Computed values

B2NP [R3m, No. 160] (+1% biaxial strain in the (0001) plane) was studied in PBE, where its lowest optical phonon at the zone centre (negative if imaginary) equals 295.9 cm⁻¹.
Within PBEsol, CoIr [R-3m, No. 166] (on the lattice of CoFe) (remark: doubtful) is found to have a net magnetic moment of 0.39 μB/atom.
Within PBEsol+D3(BJ), ordered CsCl0.5Br0.5 [P4/mmm, No. 123] is found to have a hole mass (harmonic mean over directions) of 0.923 m_e.
GaAlInP3 [P1, No. 1] was studied in GFN1-xTB (tight binding), where its volume equals 23.1 Å³/atom.
Li2InHg [Fm-3m, No. 225] (at 2 GPa) was studied in LDA, where its density of states within about 0.2 eV of the Fermi level equals 0.264 states/eV per atom, its shear modulus (Hill average) equals 36.38 GPa, its Young's modulus (Hill average) equals 91.62 GPa, its elastic constant C11 equals 85.71 GPa, its elastic constant C12 equals 52.30 GPa and its elastic constant C44 equals 60.82 GPa.
Within rigid-ion Morse (force field), Al2O3 [Pna21, No. 33] (+4.5% shear strain between [001] and [010]) is found to have an energy relative to the unstrained cell of 5.861 meV/atom and a shear stress of 4.793 GPa.
PbSnBr4 [R-3m, No. 166] was studied in LDA (VWN) (remark: doubtful), where its hole mass (harmonic mean over directions) equals 2.729 m_e.
GeSi2O6 [C2] (+2% uniaxial strain along [001]) was studied in PBE, where its calculated smallest direct gap equals 4.706 eV.
TiSnSe4 [P2/m, No. 10] (-3% biaxial strain in the (100) plane, other dimensions held) was studied in r2SCAN+D3(BJ), where its density of states within about 0.2 eV of the Fermi level equals 0.213 states/eV per atom, its energy relative to the unstrained cell equals 19.78 meV/atom and its mean in-plane stress, positive in tension equals -4.536 GPa.
beta-CoGa was studied in WC, where its formation energy equals -0.31 eV/atom. Experiment gives it a formation enthalpy of -71 kJ/mol (B2).
Ba2Pd4PBi3 [P4mm, No. 99] was studied in PW91 (remark: doubtful: it includes the strain energy of another functional's geometry), where its formation energy equals -0.57 eV/atom.
Within SevenNet-l3i5 (machine-learned potential), Li4Ti2SnSiO10 [P-4m2] (remark: without LO-TO splitting) is found to have a highest zone-center phonon frequency of 876 cm-1.
Within WC, L10 PtNi [P4/mmm, No. 123] is found to have a density of states within about 0.4 eV of the Fermi level of 1.709 states/eV per atom.
GeZrO4 [P21/m] (+2% uniaxial strain along [010]) was studied in PBE, where its lattice constant a equals 5.638 Å, its lattice constant b equals 3.789 Å, its lattice constant c equals 7.041 Å, its density equals 5.171 g/cm³, its mean distance to the nearest neighbour equals 1.857 Å and its shortest distance from Zr to its first shell of neighbours equals 1.936 Å.
Within LDA, In2Ga2P3As [Pmm2] (+1% uniaxial strain along [100]) is found to have a volume of 22.9 Å³/atom.
IrNiSi4 [R-3m, No. 166] was studied in MACE-MPA-0 (machine-learned potential) (remark: without LO-TO splitting), where its highest zone-center phonon frequency equals 348 cm-1.
Within r2SCAN, α-LiH2N [I-4, No. 82] (-3% biaxial strain in the (110) plane) is found to have a static dielectric constant of 6.1.
Within PBEsol, CoGe [R-3m] is found to have a calculated band gap of 0.00 eV. Experiment gives CoGe (P213) a band gap of 0 eV (metallic, no gap).
Within r2SCAN, ZrWSb2O2 [Cm, No. 8] is found to have a density of states within about 0.4 eV of the Fermi level of 0.439 states/eV per atom.
Ba4VTaO8 [C2/m, No. 12] was studied in r2SCAN, where its largest spin moment on one atom equals 1.710 μB.
Within PBE, ordered Ge0.25Si0.75O2 [P2/m, No. 10] is found to have a calculated band gap of 3.91 eV.
Mn2Co3O8 [Cmce] was studied in PBE+U, where its lattice constant a equals 5.701 Å, its lattice constant b equals 11.33 Å and its lattice constant c equals 8.333 Å.
Within PET-OMat-S (machine-learned potential), CaPd2P2 [I4/mmm, No. 139] (+1% biaxial strain in the (001) plane) is found to have an energy relative to the unstrained cell of 1.373 meV/atom and a mean in-plane stress, positive in tension of 1.285 GPa.
Within r2SCAN, Ge3Si2C [I-4m2, No. 119] (remark: doubtful) is found to have a density of states within about 0.2 eV of the Fermi level of 0.023 states/eV per atom.